{"compound": "tungsten disulfide", "space_group": "P6_3/mmc", "system": "+4.5% biaxial strain in the (0001) plane", "experimental value": "unstrained WS2 (P63/mmc): volume = 17.68 Å³/atom (diffraction)", "method": "GFN1-xTB (tight binding)", "volume [Å³ per atom]": 18.3}